AgVO2(IO3)2 [Pccn]; PBE+U; lattice constant a: 10.790 Å; lattice constant b: 19.034 Å; lattice constant c: 14.158 Å
strontiofluorite (strontium difluoride); vdW-DF-cx; lattice constant a: 5.792 Å [expt.: a = 5.8 Å]
olivine lithium iron(II) phosphate; DFT (PBE); spin moment of Fe: 3.31 μB [expt.: ordered moment 3.93 μB (olivine, single crystal, for Fe, 10 K, single-crystal neutron diffraction)]
YAG (yttrium aluminium garnet); PBE0; calculated band gap: 7.05 eV [expt.: optical gap 6.2 eV (garnet, approximate, ultraviolet absorption)]
CuCrO2 [R-3m]; AM05; bulk modulus: 153 GPa [expt.: bulk modulus 156 GPa (3-layer polytype, powder, synchrotron XRD in diamond anvil cell)]
cubic dimagnesium germanide; DFT (r2SCAN); formation energy: -0.35 eV/atom [expt.: formation enthalpy -115 kJ/mol]
CeIn3 [Pm-3m]; r2SCAN+D3; spin moment of Ce: 0.94 μB [expt.: ordered moment 0.65 μB (AuCu3 type, for Ce)]
cubic ZrO2 [Fm-3m]; PBE0; formation energy: -3.56 eV/atom [expt.: ZrO2 (phase not stated): formation enthalpy -3.732 eV/atom (298 K)]
calcite-type iron(II) carbonate; r2SCAN+D3, with HSE06's ε∞ (remark: D3 may have made this false); static dielectric constant: 7.8 [expt.: static permittivity 6.78 (siderite, natural mineral)]
iron(II) pyroborate [P-1], using the r2SCAN+U-optimized structure; PBE0; calculated least direct gap: 4.43 eV [expt.: band gap 3.6 eV (absorption edge from diffuse reflectance)]
rock-salt strontium monosulfide, structure relaxed with r2SCAN+rVV10; DFT (r2SCAN); electronic permittivity: 4.29 [expt.: electronic permittivity 4.36 (rock-salt)]
MnGa4 [Im-3m]; optB86b-vdW (remark: in its own antiferromagnetic order); magnetic moment: 0.00 μB/atom
CsYCdSe3 [Cmcm]; DFT (PBE); volume: 32.9 Å³/atom [expt.: volume 30.91 Å³/atom (153 K, diffraction)]
cubic rubidium trifluoromanganate; HSE06+D3 (remark: in its own antiferromagnetic order); magnetic moment: 0.00 μB/atom
Heusler alloy Ru2TiGe; DFT (r2SCAN); volume: 13.8 Å³/atom
Na2In2GeS6 [Cc]; r2SCAN+rVV10; cohesive energy: 3.65 eV per atom
chalcopyrite copper indium disulfide; vdW-DF2 (remark: without LO-TO splitting); highest zone-center phonon: 273 cm-1 [expt.: highest zone-centre phonon 328 cm⁻¹ (infrared spectroscopy)]
NiAs-type PtPb; vdW-DF3-opt2; volume: 22.6 Å³/atom [expt.: volume 21.49 Å³/atom (diffraction)]
rutile MnF2 [P42/mnm]; r2SCAN+D3 (remark: D3 may have made this false); bulk modulus: 99 GPa [expt.: bulk modulus 86 GPa]
zinc-blende ZnSe [F-43m]; hybrid DFT (HSE06); calculated least direct gap: 2.30 eV [expt.: band gap 2.8 eV (bulk)]
L10 PtHg; DFT (PBE); lattice constant a: 3.031 Å; lattice constant c: 3.934 Å [expt.: a = 2.971, c = 3.825 Å (diffraction)]
CdCl2-type nickelous chloride; AM05 (remark: it relaxed far from the starting structure); spin moment of Ni: 1.43 μB [expt.: ordered moment 2.11 μB (CdCl2 type, for Ni)]
tetragonal uranium disilicide; r2SCAN+rVV10; spin moment of U: 2.11 μB
CsCl-type TiFe; PBE0; volume: 14.5 Å³/atom [expt.: volume 13.18 Å³/atom (diffraction)]
perovskite calcium metastannate; MS2; elastic constant C33: 245 GPa; elastic constant C44: 72.9 GPa; elastic constant C66: 91.2 GPa
rock-salt rubidium iodide, structure relaxed with r2SCAN+rVV10; r2SCAN+rVV10 with independent particles and G0W0's gap, at long wavelengths; refractive index: 1.61; birefringence: 0.000 [expt.: refractive index 1.647 (single crystal, at 589 nm, 298 K)]
alpha-CdSO4 [Pmn21]; r2SCAN+rVV10; formation energy: -1.58 eV/atom [expt.: formation enthalpy -926.17 kJ/mol (298 K)]
β-iron monoboride [Pnma]; HSEsol; lattice constant a: 5.552 Å; lattice constant b: 2.944 Å; lattice constant c: 4.168 Å [expt.: a = 5.502, b = 2.948, c = 4.06 Å (300 K, diffraction, on the paper's own axes)]
CsCeCdSe3 [Cmcm]; BEEF-vdW; volume: 35.5 Å³/atom [expt.: volume 32.91 Å³/atom (153 K, diffraction)]
C15 ZrCr2 [Fd-3m]; optB86b-vdW; spin moment of Cr: 0.00 μB
cubic strontium titanium trioxide; r2SCAN+D3 (remark: without LO-TO splitting); highest zone-center phonon: 545 cm-1 [expt.: highest zone-centre phonon 546 cm⁻¹ (cubic perovskite, earlier experimental reports)]
Heusler Co2VGa; r2SCAN0; magnetic moment: 0.28 μB/atom [expt.: saturation moment per atom 0.48 μB]